DFT results

According to DFT (LDA), B1 AgBr (at 4 GPa) has a cell volume per atom of 20.5 Å³ per atom. When AgBr (Fm-3m) at ambient pressure is measured, the volume is 24.07 Å³/atom (diffraction).